DFT results

Compound & Space group & Case & Method & Cell volume per atom [Å³ per atom] & lab value \\
\hline
ordered Sn$_{0.2}$Si$_{0.8}$C & P3m1, no. 156 & -3% uniaxial strain along [1-100] & GGA-PBE & 11.4 & - \\
AuCuSn$_2$ & Pnnm, no. 58 & +1% uniaxial strain along [001] & GGA-PBE & 21.7 & - \\
antiperovskite Gd$_3$AlC & - & - & GGA-PBE & 24.1 & - \\
Bi2Sb2S3Te3 & R3m & +2% biaxial strain in the (001) plane & SevenNet-0+D3(BJ) (machine-learned potential) & 28.7 & - \\
magnesium metasilicate & C2/m, no. 12 & -1% biaxial strain in the (001) plane & MACE-MPA-0 (machine-learned potential) & 9.3 & unstrained MgSiO3 (Pbca): volume 10.39 Å³/atom (diffraction) \\
ordered Hf$_{0.5}$Ti$_{0.5}$O$_2$ & P$\bar{4}$2$_1$m, no. 113 & +1% uniaxial strain along [100] & PET-OMAD-S (machine-learned potential) & 11.4 & - \\
PdNi$_3$Ge$_4$ & Pm, no. 6 & - & GGA-PBEsol & 13.8 & - \\
zinc monoselenide & - & -1.5% biaxial strain in the (001) plane & GGA-PBE & 23.9 & unstrained ZnSe (F-43m): volume 22.55 Å³/atom (diffraction) \\
WSiC$_2$ & P6$_3$mc, no. 186 & +1.5% biaxial strain in the (0001) plane & GGA-PBE & 12.0 & - \\
GeSb2S4 & R3m & +3% uniaxial strain along [11-20] & LDA & 21.9 & - \\
SnO2 & P-3m1 & - & PET-OMat-S+D3(BJ) (machine-learned potential) & 13.7 & SnO2 (P42/mnm): volume 11.91 Å³/atom (diffraction) \\
Tl$_2$TaNbS$_5$O & Pmmm, no. 47 & - & GGA-PBEsol & 20.8 & - \\